Computed values

In₃Al₂BSb₆ (P3m1) by optPBE-vdW -> V/N 31.7 Å³ per atom
α-zinc pyrovanadate by r²SCAN -> V/N 13.2 Å³ per atom; vs experiment: Zn2V2O7 (C2/m): volume = 12.71 Å³/atom (diffraction)
Mn₂Ag₅Ga (Pbam) by HSE (remark: not the ground state) -> V/N 17.5 Å³ per atom
Ni₂CuAuS₈ (C2/m) by rev-vdW-DF2 -> V/N 17.3 Å³ per atom
Nb12WO33 (C2), -0.5% biaxial strain in the (100) plane by SevenNet-0 (machine-learned potential) -> V/N 14.5 Å³ per atom
Na₅HF₄ (C2/m) by PET-MAD-S 1.6 (machine-learned potential) -> V/N 12.3 Å³ per atom
ScCo2Sn (Pm-3m) by MACE-MPA-0 (machine-learned potential) -> V/N 15.0 Å³ per atom; vs experiment: ScCo2Sn (Fm-3m): volume = 14.81 Å³/atom (diffraction)
SrPbH₂O₂ClBr (P3m1), uniaxially strained by -0.8% along [112̄0] by CHGNet 0.3.0 (machine-learned potential) -> V/N 20.0 Å³ per atom